HSE06 run on monoclinic calcium tungstate [No. 13], under biaxial strain of +1.6% in the (100) plane finished: calculated band gap = 4.93 eV
PBEsol run on Ta2Pt3 [I4/mmm] finished: K0 = 266 GPa
HSE06 run on tetragonal AgVSi2 [No. 123] finished: volume = 14.7 Å^3/atom
BEEF-vdW run on BaCuSn3 [I4mm] finished: formation enthalpy = -0.39 eV per atom
PBEsol run on TiAgIn [P63/mmc] (remark: without LO-TO splitting) finished: highest optical phonon frequency at Γ = 197 1/cm
PBEsol run on orthorhombic Cu2AgPS4 [No. 31], under biaxial strain of +1.6% in the (001) plane finished: lowest ω_opt(Γ) (< 0 if imaginary) = 38.92 1/cm
r2SCAN run on MnP-type platinum monogermanide [No. 62], under biaxial strain of -1.5% in the (100) plane finished: unit-cell edge length a = 5.877 Å, lattice constant b = 3.662 Å, cell length c = 6.023 Å, density = 13.72 g/cm³, avg. NN distance rNN = 2.488 Å, minimum distance from Ge to its nearest neighbors = 2.488 Å; vs experiment: PtGe (Pnma): a = 5.75, b = 3.72, c = 6.11 Å (powder, X-ray diffraction, on the paper's own axes)
HISS run on hexagonal AgCd5 [No. 187], lattice parameters set to Au5Ag values (remark: doubtful) finished: average DOS within approximately ±0.2 eV of the Fermi level = 0.198 states/eV per atom
HSE06 run on Cs2PbF6 [P-3m1], at 4.5 GPa finished: calculated lowest direct bandgap = 5.947 eV
HSE06+D3(BJ) run on ZnSb2Se [R3m] finished: volume = 27.1 Å^3/atom
HSE06 run on rhombohedral Bi3GaAl2Rb3H3 [No. 146], +3% strain applied along the [1-100] axis finished: calculated band gap = 0.66 eV
LDA+SOC run on cubic ScBaO3 [No. 221] finished: calculated band gap = 0.00 eV
r2SCAN+D3(BJ) run on trigonal VWS3Se [No. 156], under biaxial strain of +1% in the (0001) plane (remark: without LO-TO splitting) finished: highest optical phonon frequency at Γ = 433 1/cm
HSE06 run on tetragonal AlGa2InSb4 [No. 111], under biaxial strain of -1% in the (001) plane finished: out-of-plane strain normal to (001) = 0.899 %
PBEsol run on tetragonal Ta8Ge3C [No. 89] finished: average DOS within approximately ±0.4 eV of the Fermi level = 0.502 states/eV per atom, G_VRH = 104.2 GPa, Hill-averaged Young's modulus = 270.8 GPa, single-crystal elastic constant C11 = 366.2 GPa, single-crystal elastic constant C12 = 154.3 GPa, single-crystal elastic constant C13 = 173.2 GPa
PBEsol run on monoclinic KRbP2F8 [No. 5], lattice parameters set to RbKAs2F8 values (remark: without LO-TO splitting) finished: highest optical phonon frequency at Γ = 782 1/cm